Simulation summary

- MnTiI2Cl2 in C2/c, no. 15: r2SCAN+U+rVV10 (remark: the magnetic order is undecided) net spin moment 0.00 μ_B/atom
- ScAu2Al in Fm-3m, no. 225: LDA computed band gap 0.00 eV [observed: band gap 0 eV (a metal, no gap)]
- GdSc2B6 in P6/mmm, no. 191: r²SCAN maximum local magnetic moment 7.00 μB, net magnetization 0.88 T, absolute spin polarisation at the Fermi level 12 %, min(E_non-FM) − EFM 5 meV per magnetic atom
- Ac2NiO4 in I4/mmm, no. 139: r2SCAN linear response spin-wave bandwidth (linear response) 160 meV, paramagnetic Curie temperature θp from linear-response theory -503 K, spin-wave velocity vsw from linear-response theory 67.9 km/s
- Hf3Ge2 in P4/mbm, no. 127: r²SCAN D_calc 12.06 g cm⁻³, energy relative to the most stable decomposition products -15 meV per atom, crystal binding energy relative to isolated atoms 6.13 eV/atom, density of states at the Fermi energy 0.60 per eV per atom
- L12 VPt3, double counting: fixed, kelvin: 600: PBEsol+DMFT at 600 K with a fixed double counting, paramagnetic paramagnetic DMFT band gap 0.0 eV, mass enhancement m*/m from DFT+DMFT 2.1, electronic specific heat coefficient γ per formula unit from dynamical mean-field theory 42.8 mJ/(mol K²), maximum single-axis long-lived local moment of the paramagnetic phase from DMFT 1.4 μB, highest DMFT-calculated instantaneous local moment along the quantization axis 2.22 μB
- AgBSe2 in I-42d: a fit to the RPA's screening (on r2SCAN's bands) inverse screening length 1.30 Å⁻¹
- Cs2KCrCl6 in Fm-3m: r2SCAN+U cell volume per atom 30.5 Å³ per atom
- Cs2CdGeCl6 in Fm-3m: r²SCAN cell volume per atom 29.4 Å³ per atom
- hollandite-type AgMn4O8: r2SCAN+U formation enthalpy -1.71 eV/atom
- GdIrPb in P-62m: r²SCAN net spin moment 2.39 μ_B/atom
- ScHS in P4/nmm: HSEsol formation enthalpy -1.51 eV/atom
- CaCu5-type LaCu5: r²SCAN D_calc 8.13 g cm⁻³, energy relative to the most stable decomposition products -13 meV per atom, crystal binding energy relative to isolated atoms 4.04 eV/atom, density of states at the Fermi energy 0.61 per eV per atom
- ReTcO4 in P2/c: r²SCAN formation enthalpy -1.67 eV/atom
- V4Se9Br4 in P4/nmm, no. 129: r2SCAN+rVV10 D_calc 4.47 g cm⁻³, energy relative to the most stable decomposition products 4 meV per atom, crystal binding energy relative to isolated atoms 3.70 eV/atom
- Ce3AcTe2F8 in P3m1, no. 156: r2SCAN+U (remark: the magnetic order is undecided) maximum local magnetic moment 0.95 μB, net magnetization 0.14 T, min(E_non-FM) − EFM 0.0 meV per magnetic atom